CuHgF5 (space group C2/m), Cd substituting for Cu, 1 in 4 by HSE03 (remark: doubtful: the moment doesn't fit the electron count, so bands are partly filled on this k-mesh) -> calculated largest energy gap near the Fermi level 1.516 eV, calculated energy separation between the highest filled and lowest empty states 0.000 eV, net spin magnetisation per cell 1.752 Bohr magnetons, maximum local spin moment 1.169 Bohr magnetons
zinc-blende cadmium selenide by MS0 -> calculated largest energy gap near the Fermi level 0.965 eV, calculated energy separation between the highest filled and lowest empty states 0.965 eV; vs experiment: band gap 1.7 eV (sphalerite, 300 K, direct)
STe3Zn4 (space group I-42m), substitutional chlorine impurity at the sulfur site, 1 in 4 by GGA-PBEsol -> calculated largest energy gap near the Fermi level 1.156 eV, calculated energy separation between the highest filled and lowest empty states 0.000 eV
Sc6AlN7 (space group R-3m) by HSE06 hybrid DFT -> calculated largest energy gap near the Fermi level 1.054 eV, calculated energy separation between the highest filled and lowest empty states 1.054 eV
Cl6In2KY (space group R3), neutral chlorine-site vacancy (site 2 of 2), 30-atom cell by r2SCAN meta-GGA -> calculated largest energy gap near the Fermi level 2.026 eV, calculated energy separation between the highest filled and lowest empty states 0.868 eV
wurtzite-stannite Cu2HgGeS4 (space group Pmn21) by TM -> calculated largest energy gap near the Fermi level 0.215 eV, calculated energy separation between the highest filled and lowest empty states 0.215 eV; vs experiment: band gap 1.6 eV (high-temperature orthorhombic)
Al2Ga5InN8 (space group P-42m) by GGA-PBEsol -> calculated largest energy gap near the Fermi level 1.795 eV, calculated energy separation between the highest filled and lowest empty states 1.795 eV
CsKPdH4 (space group I-4m2), neutral Pd vacancy, 56-atom cell by GGA-PBEsol -> calculated largest energy gap near the Fermi level 1.759 eV, calculated energy separation between the highest filled and lowest empty states 1.759 eV
strontium hafnate (space group R-3c) by TM -> calculated largest energy gap near the Fermi level 4.205 eV, calculated energy separation between the highest filled and lowest empty states 4.205 eV; vs experiment: SrHfO3 (cubic perovskite, Pm-3m): band gap 6.1 eV
Na2GeS3 (space group P21/c), Ga substituting for Ge, 25% Ga by GGA-PBEsol (remark: doubtful: the moment doesn't fit the electron count, so bands are partly filled on this k-mesh) -> calculated largest energy gap near the Fermi level 2.361 eV, calculated energy separation between the highest filled and lowest empty states 0.000 eV
GeLi2S4Sn (space group Cm) by HSE06 hybrid DFT -> calculated largest energy gap near the Fermi level 2.679 eV, calculated energy separation between the highest filled and lowest empty states 2.679 eV
Ge7Si (space group Pm) by r2SCAN meta-GGA -> calculated largest energy gap near the Fermi level 0.221 eV, calculated energy separation between the highest filled and lowest empty states 0.221 eV
VNCl4 (space group P-1) by HSE06+D3(BJ) -> calculated largest energy gap near the Fermi level 2.640 eV, calculated energy separation between the highest filled and lowest empty states 2.640 eV
BaCr2O8Tl2 (space group R-3m) by r2SCANh -> calculated largest energy gap near the Fermi level 3.329 eV, calculated energy separation between the highest filled and lowest empty states 3.329 eV
CsF6HgSc (space group P312), neutral neon interstitial defect, 27-atom cell by HSE06 hybrid DFT -> calculated largest energy gap near the Fermi level 5.439 eV, calculated energy separation between the highest filled and lowest empty states 5.439 eV
AgBiK2 (space group Cmcm), substitutional antimony impurity at the bismuth site, 1 in 8 by HSE12 -> calculated largest energy gap near the Fermi level 1.624 eV, calculated energy separation between the highest filled and lowest empty states 1.624 eV
BiTeO3I (space group P21/c), Sb substituting for Bi, 1 in 4 by ωB97X -> calculated largest energy gap near the Fermi level 7.566 eV, calculated energy separation between the highest filled and lowest empty states 7.566 eV
AcNa2S4Y (space group P2/m), substitutional chlorine impurity at the sulfur site (next to 2 Ac, 3 Na and 1 Y), 1 in 16 by r2SCAN+D3(BJ)-ATM -> calculated largest energy gap near the Fermi level 2.755 eV, calculated energy separation between the highest filled and lowest empty states 0.000 eV
O7V2Y2 (space group C2/m), substitutional chlorine impurity at the oxygen site (site 3 of 3), 1 in 21 by HSE06 hybrid DFT -> calculated largest energy gap near the Fermi level 1.553 eV, calculated energy separation between the highest filled and lowest empty states 1.160 eV, net spin magnetisation per cell 7 Bohr magnetons, maximum local spin moment 1.402 Bohr magnetons
CsCu3O2 (space group P-3m1), substitutional platinum impurity at the copper site, 5.56% Pt by GGA-PBEsol (remark: doubtful: the moment doesn't fit the electron count, so bands are partly filled on this k-mesh) -> calculated largest energy gap near the Fermi level 1.252 eV, calculated energy separation between the highest filled and lowest empty states 0.000 eV
HfO4Sn (space group P-42_1m) by RS-DDH -> calculated largest energy gap near the Fermi level 5.043 eV, calculated energy separation between the highest filled and lowest empty states 5.043 eV
K2HN3C3O3 (space group Cmcm) by SCAN+rVV10 -> calculated largest energy gap near the Fermi level 4.878 eV, calculated energy separation between the highest filled and lowest empty states 4.878 eV; vs experiment: optical gap 4.94 eV (UV absorption cut-off edge)
bismuth niobate (space group I4_1/a), neutral oxygen-site vacancy, 24-atom cell by r2SCAN+D3(BJ) -> calculated largest energy gap near the Fermi level 1.565 eV, calculated energy separation between the highest filled and lowest empty states 1.565 eV; vs experiment: undoped BiNbO4 (phase not stated): band gap 2.6 eV
Ca3MgO4 (space group P4/mmm), substitutional sulfur impurity at the oxygen site (next to 6 Ca), 1 in 16 by HSE06 hybrid DFT -> calculated largest energy gap near the Fermi level 5.014 eV, calculated energy separation between the highest filled and lowest empty states 5.014 eV